Calculated properties

## Nb2V2S5Se3 (P3m1), at 3 GPa
HSE06+D3(BJ) results
calculated energy band gap: 0.00 eV

## SnCaS2 (P4/mmm, tetragonal)
DFT-PBEsol results
cell volume per atom: 23.1 Å³ per atom

## NbMn2S6 (C2/m)
DFT-HSE06 results
DOS within ~0.2 eV of EF: 0.200 states/eV per atom
spin polarization around the Fermi energy: 61.11 %
largest atomic spin magnetic moment: 3.553 μB

## demicheleite-(I) (BiSI)
PET-MAD-S 1.6+D3(BJ) (machine-learned potential) results
cell volume per atom: 31.0 Å³ per atom
expt.: volume 29.62 Å³/atom (diffraction)

## RbVBr3 (P63/mmc), +1.5% uniaxial strain along [1-100]
DFT-r2SCAN results
largest atomic spin magnetic moment: 2.659 μB
E(ε) − E(0): 0.519 meV/atom
applied uniaxial stress (σ > 0 for tension): 0.385 GPa
expt.: unstrained RbVBr3 (P63/mmc): ordered moment 1.53 μB (for V, neutron diffraction)

## La4SbAs2Te (P2/m, monoclinic)
HSE12 results
calculated energy band gap: 0.00 eV

## Sn4Pt3Ni5Zr4 (P-43m, cubic)
DFT-r2SCAN results
ΔHf: -0.60 eV/atom

## Ba4Co2AuZn (P-6m2)
DFT-PBEsol results
cell volume per atom: 34.0 Å³ per atom

## ReMnCd2O6 (Fm-3m, cubic)
DFT-PBEsol results
remark: doubtful
cell volume per atom: 11.3 Å³ per atom

## VW2S3Se3 (Cm, monoclinic)
r2SCAN+D3(BJ) results
lattice parameter a: 15.50 Å
cell length b: 3.243 Å
lattice constant c: 7.348 Å
density ρ: 7.302 g cm⁻³
mean nearest-neighbour distance: 2.416 Å
conventional unit-cell parameter β: 112.3 deg

## IrNiGe2 (P21/c, monoclinic), (001) plane strained biaxially by -2.25%
DFT-r2SCAN results
DOS within ~0.4 eV of EF: 0.303 states/eV per atom
E(ε) − E(0): 11.73 meV/atom
⟨σ∥⟩ (tension positive): -5.810 GPa

## Y2NbCu6 (P6/mmm)
PET-OMat-S (machine-learned potential) results
ΔHf: -0.04 eV/atom